Calculations on Fe5Ni3 (R32) with DFT-PBEsol yield a magnetization M of 1.88 Bohr magnetons per atom. When Fe0.625Ni0.375 (alloy) is measured, the saturation moment per atom is 1.914 μB (2 K, mean moment, mainly fcc).

With DFT (r2SCAN), we obtain for Mg2Y2Cu2AsP3 (Cm) a directional harmonic mean hole mass ⟨1/m_h*⟩⁻¹ of 0.298 m_0, a highest zone-center phonon frequency of the computed cell of 365.7 cm⁻¹ and an excess enthalpy over a mechanical mixture of P3m1 MgYCuP2 and P3m1 MgYCuAs2 of 8.680 meV atom⁻¹.

With HSE06+D3, we obtain for BiSCl (P3m1) (on the lattice of BiSBr) a calculated VBM–CBM gap of 2.41 eV. Experimentally, unstrained BiSCl (Pnma) has a band gap of 1.89 eV (experimental value quoted from Springer Materials).

Calculations on hafnon (hafnium(IV) silicate) (at 10 GPa) with PET-OMAD-S (machine-learned potential) yield an average κ_L at 300 K of 22.79 W/(m·K), a κ_lat ⊥ c at 300 K of 22.44 W/(m·K), a c-axis lattice thermal conductivity at 300 K of 23.50 W/(m·K) and an average κ_L at 300 K (isotopically pure) of 22.98 W/(m·K). In the lab, HfSiO4 (I41/amd) at ambient pressure shows a thermal conductivity of 11 W/(m K) (polycrystal, 295 K).

With DFT-PBEsol, we obtain for Mo2BSn (P63/mmc) a density of electronic states g(E) within roughly 0.2 eV on either side of the Fermi level of 0.662 states/eV per atom, a Hill-averaged shear modulus G_H of 91.06 GPa, a Young's modulus (Voigt–Reuss–Hill average) of 235.0 GPa, a C11 of 278.9 GPa, a C12 of 124.4 GPa and a C13 of 142.7 GPa.

With DFT (r2SCAN), we obtain for LaOsSi3 (I4mm) (remark: without LO-TO splitting) a highest Γ-point phonon frequency of 390 cm⁻¹.

With AM05, we obtain for MgCd2S2Te (P3m1) (at 6 GPa) a calculated VBM–CBM gap of 0.26 eV.

Calculations on ZnInPS (R3m) with PET-OMAD-S (machine-learned potential) yield a C44 of 25.94 GPa, a Poisson's ratio (Voigt–Reuss–Hill average) of 0.299, a longitudinal wave speed c_L in a polycrystal of 4.909 km s⁻¹, a polycrystalline transverse sound velocity of 2.630 km s⁻¹ and a Debye temperature (elastic) of 309.4 K.